DFT results

r2SCAN gives MoPO5 (space group P4/n, No. 85) (remark: doubtful: it includes the strain energy of another functional's geometry) a formation energy of -2.29 eV per atom.
MS2 predicts that Ni2FeO4 (space group Fd-3m, No. 227) (-2.25% biaxial strain in the (001) plane) (remark: doubtful) has a DOS near EF (about ±0.4 eV) of 0.708 states/eV per atom.
WC predicts that AlAgPtRu2 (space group I4mm, No. 107) has an average volume per atom of 14.5 Å3/atom.
PBEsol predicts that FeMnBa2O6 (space group P4/mmm, No. 123) has an a-axis length of 3.887 Å, a length of lattice vector c of 7.773 Å, a mass density of 6.808 g cm⁻³ and a nearest-neighbor distance averaged over all atoms of 2.100 Å.
PBE+U gives Na3LiMnO3 (space group Cc) an average volume per atom of 15.2 Å3/atom.
PBE gives SnSi4Ge5 (space group Cm, No. 8) (+3% uniaxial strain along [001]) an average volume per atom of 23.8 Å3/atom.
r2SCAN gives MoV3O6 (space group R3, No. 146) (+2.4% biaxial strain in the (0001) plane, other dimensions held) a nearest-neighbor distance averaged over all atoms of 2.031 Å, a shortest O–X distance (X in the first shell) of 2.003 Å and a longest center-to-vertex distance in the O coordination polyhedron of 2.113 Å.
PBEsol gives indium arsenate (InAsO4) (space group P3121, No. 152) (+0.8% biaxial strain in the (0001) plane) a strain perpendicular to the (0001) plane of -0.318 %.
PBE+U gives Mn2Sr3O6 (space group R-3c, No. 167) a largest local spin magnetic moment μ_spin of 4.540 μB.
r2SCAN+rVV10 gives cubic perovskite PTO an average volume per atom of 12.0 Å3/atom. When PbTiO3 (P4mm) is measured, the volume is 12.62 Å³/atom (298 K, diffraction).
LDA gives PtTiS4 (space group P2/m, No. 10) (remark: doubtful: it includes the strain energy of another functional's geometry) a formation energy of -0.90 eV per atom.
PET-OMat-S (machine-learned potential) gives B2 TiRu (space group Pm-3m) (+2.4% uniaxial strain along [110]) a min. optical phonon freq. at Γ (imag. as negative) of 198.6 1/cm.
RPBE predicts that a sheet of gallium(II) sulfide (GaS) (remark: without LO-TO splitting) has an ω_max(Γ) of 347 1/cm.
PBEsol predicts that Co3Ti3Ge2Si (space group P-6, No. 174) has an a-axis length of 6.040 Å, a length of lattice vector c of 3.729 Å, a mass density of 6.959 g cm⁻³ and a nearest-neighbor distance averaged over all atoms of 2.400 Å.
PBEsol gives Al3Cu4 (space group C2/m, No. 12) (+2% biaxial strain in the (001) plane) a DOS near EF (about ±0.2 eV) of 0.271 states/eV per atom, a strain energy per atom of 2.773 meV/atom and a mean in-plane normal stress in the tension-positive convention of 1.302 GPa.
PBE predicts that Hg3CdSTe3 (space group Pmm2, No. 25) (+2.25% uniaxial strain along [100]) (remark: without LO-TO splitting) has an ω_max(Γ) of 215 1/cm.